Computed values

When MoGe2 (Pnma) is measured, the volume is 15.65 Å³/atom (diffraction). We ran DFT-PBE on C11b molybdenum digermanide and found that its volume is 15.3 Å³/atom. We ran PET-OMat-S (machine-learned potential) on NiCrSb (P-62m) ((0001) in-plane biaxial strain of +1%) and found that its volume is 16.4 Å³/atom. We ran DFT-PBE on Al2GaScO6 (R3) and found that its volume is 9.9 Å³/atom. In the lab, ReO3 (Pm-3m) at ambient pressure shows a volume of 13.02 Å³/atom (diffraction). When cubic ReO3 (Pm-3m) (at 5 GPa) is calculated with AM05, the volume is 13.0 Å³/atom. When CoFeB (Ima2) is calculated with DFT-PBEsol, the volume is 8.5 Å³/atom. When AlB2N2Sb (Cm) is calculated with DFT-PBEsol, the volume is 14.9 Å³/atom. When SnSrI2 (P-3m1) is calculated with SevenNet-l3i5 (machine-learned potential), the volume is 47.9 Å³/atom. We ran PET-OMat-S (machine-learned potential) on NiFe7B4 (Amm2) (at 10 GPa) and found that its volume is 8.6 Å³/atom. We ran PET-OMAD-S (machine-learned potential) on Ti2WHfSi4 (Pm) (uniaxial strain ε = +1% along [010]) and found that its volume is 14.9 Å³/atom. When ordered Sn0.125Si0.875C (P3m1) ((0001) in-plane biaxial strain of +0.8%) is calculated with PET-OMAD-S (machine-learned potential), the volume is 11.2 Å³/atom. When 2H-Si0.5Ge0.5 (uniaxial strain ε = -1.5% along [1-100]) is calculated with PET-MAD-S 1.6 (machine-learned potential), the volume is 21.2 Å³/atom. When WMoS2Se2 (P-6m2) (-0.5% biaxial strain in the (0001) plane) is calculated with r2SCAN+D3(BJ)-ATM, the volume is 19.3 Å³/atom.